BLYP gives CsCl-type LuIr an enthalpy of formation of -1.05 eV per atom. In the lab, it shows a formation enthalpy of -171 kJ/mol, or -0.886 eV/atom (298 K, high temperature calorimetry).

B3LYP gives alpha-alumina an enthalpy of formation of -3.37 eV per atom. In experiments on it, the formation enthalpy is -399 kcal/mol, or -3.46 eV/atom (α, 298 K).

r2SCAN+D3 gives CASN in Cc an enthalpy of formation of -1.59 eV per atom.

B3LYP gives cesium tetrachloromercurate in Pnma an enthalpy of formation of -1.57 eV per atom.

vdW-DF3-opt2 gives Ni2In-type MnPtGa an enthalpy of formation of -0.40 eV per atom.

r2SCAN predicts that thallium selenoiodide in P4/mnc has an enthalpy of formation of -0.69 eV per atom. Experiment gives Tl6SeI4 (P4/mnc) a formation enthalpy of -609.7 kJ/mol (298 K, EMF).

r2SCAN predicts that defect chalcopyrite mercury indium selenide has an enthalpy of formation of -0.60 eV per atom.

HSE06 gives pyrochlore Sn2Ta2O7 an enthalpy of formation of -2.21 eV per atom.

PBEsol gives orthorhombic strontium plumbate in Pnma an enthalpy of formation of -1.80 eV per atom. Experiment gives it a formation enthalpy of -949.4 kJ/mol (powder, 298.15 K, isoperibol solution calorimetry in 6M HCl).

revTPSS gives NdIr2 in Fd-3m an enthalpy of formation of -0.64 eV per atom. In the lab, it shows a formation enthalpy of -202.8 kJ/mol (powder, direct synthesis calorimetry).

OFR2 gives SnGeS3 in P21/c an enthalpy of formation of -0.41 eV per atom.

AM05 predicts that B2 MgAg in Pm-3m has an enthalpy of formation of -0.23 eV per atom. Experimentally, it has a formation enthalpy of -36.9 kJ/mol, or -0.1912 eV/atom (273 K, tin solution calorimetry).